crystal, space group, method, volume [Å^3/atom], measured
GaCr3S6, P3m1, r2SCAN meta-GGA, 18.4, -
BiInO₄, "Cmmm, No. 65", r2SCAN meta-GGA, 13.4, -
Ti4Os3Be, P4/mmm, r2SCAN meta-GGA, 14.2, -
Mn₃Ga₂O₈, "C2/m, No. 12", r2SCAN meta-GGA, 11.3, -
rubidium tetratitanate, "C2/m, No. 12", r2SCAN+U, 14.0, -
PdSn4, Ccce, GGA-PBEsol, 23.6, volume 23.55 Å³/atom (diffraction)
GaPSe₂S₂, "P2₁/c, No. 14", HSE06 hybrid DFT, 28.8, -
LaZnAl, C2/m, r2SCAN meta-GGA, 23.1, -
Fe₂Co₃Ga, "P3̄m1, No. 164", r2SCAN meta-GGA, 11.4, -
Ti₃NbIn₂C₂, "P3m1, No. 156", r2SCAN meta-GGA, 15.2, -
indium oxyhydroxide, "Pmn2₁, No. 31", r2SCAN meta-GGA, 10.0, volume 9.80 Å³/atom (diffraction)
LiVF₅·H₂O, "C2, No. 5", r2SCAN+U, 11.4, -
Pb₂HfZrO₆, "R3, No. 146", r2SCAN meta-GGA, 14.4, -
FeNi₉Ga₂, "P4/mmm, No. 123", r2SCAN meta-GGA, 11.0, -
AgCuGa2Te2Se2, C2, r2SCAN+rVV10, 25.6, -
alpha-neodymium(III) sulfide, -, HSE06+D3, 22.7, -